1. ordered Mg0.5Cd0.5Te (space group P3m1, no. 156): GGA-PBE directionally averaged hole effective mass (harmonic mean) 0.299 m₀
2. ordered Mg0.5Cd0.5Se (space group P3m1, no. 156), same cell size and shape as MgCdS2: LDA mean nearest-neighbour distance 2.446 angstrom, avg. NN distance at the Se site (4 neighbors) 2.465 angstrom
3. CsKNO8I (space group I-4m2, no. 119): LDA formation energy from the elements -0.53 eV atom⁻¹
4. NiO (nickelous oxide), free-standing 2D crystal, -2% equibiaxial in-plane strain: GGA-PBE (remark: without LO-TO splitting) highest phonon wavenumber at q = 0 (without LO–TO splitting) 541 cm-1
5. LaIr2 (space group Fd-3m, no. 227), -1.2% [110] uniaxial strain: GGA-PBEsol mean atomic volume 18.5 Å^3/atom; vs lab value: unstrained LaIr2 (Fd-3m): volume = 18.92 Å³/atom (diffraction)
6. alpha-LiH2N, under biaxial strain of -3% in the (110) plane: r²SCAN electron effective mass m* 0.56 m₀
7. wurtzite zinc monoselenide: GGA-PBEsol frequency of the lowest Γ-point optical mode (negative values denote imaginary frequencies) 53.09 cm-1
8. Mo2ReS5Se, sheet, -1% uniaxial strain along a shortest lattice vector: GGA-PBEsol (remark: doubtful) work function 4.40 eV
9. PtPdSi (space group P6_3/mmc, no. 194): SevenNet-l3i5 (machine-learned potential) formation energy from the elements -0.45 eV atom⁻¹
10. β-tritin tetranitride, -0.75% [11-20] uniaxial strain: GGA-PBE mean atomic volume 17.1 Å^3/atom
11. AlYO3 (space group P3m1), at 4.5 GPa: GGA-PBEsol electron effective mass m* 0.38 m₀
12. AuGaSe2 (space group R3m, no. 160): SCAN calculated VBM–CBM gap 0.00 eV
13. Pt7NiGe3Si5 (space group Pm): MACE-MPA-0 (machine-learned potential) bulk elastic modulus 170 GPa
14. ZrO2 (space group P42/nmc), +1.5% biaxial strain in the (001) plane: GGA-PBE calculated VBM–CBM gap 3.73 eV; vs lab value: unstrained ZrO2 (tetragonal, P42/nmc): band gap = 5.8 eV
15. Ta5NbC6 (space group Pmmm, no. 47): GGA-PBEsol mean atomic volume 10.9 Å^3/atom
16. ordered CuIn0.5Al0.5O2 (space group C2/m, no. 12): AM05+U (remark: doubtful) directionally averaged hole effective mass (harmonic mean) 2.181 m₀
17. β-Fe2PO5 (space group I4_1/amd, no. 141), +0.5% [110] uniaxial strain: GGA-PBEsol mean atomic volume 11.1 Å^3/atom; vs lab value: unstrained Fe2PO5 (I41/amd): volume = 11.08 Å³/atom (293 K, diffraction)
18. CoNiB2 (space group Pmn2_1, no. 31): PET-OMat-S (machine-learned potential) bulk elastic modulus 276 GPa
19. GaGe2SbTe5 (space group P3m1): LDA formation energy from the elements -0.11 eV atom⁻¹
20. Ca3La3CdPb (space group R-3m): GGA-PBEsol DOS within ~0.2 eV of EF 1.104 states/eV per atom
21. Cu4PdNiSn2 (space group Pmm2, no. 25): GGA-PBE DOS within ~0.2 eV of EF 0.393 states/eV per atom
22. Cu2InScO4 (space group P-3m1, no. 164), under biaxial strain of +1.5% in the (11-20) plane: GGA-PBE strain along the (11-20) plane normal -1.262 %
23. Cs2RbAsBr6 (space group Fm-3m): r²SCAN mean atomic volume 40.2 Å^3/atom
24. ordered Hf0.5Zr0.5O2 (space group P-4m2, no. 115): WC (remark: doubtful) directionally averaged hole effective mass (harmonic mean) 1.594 m₀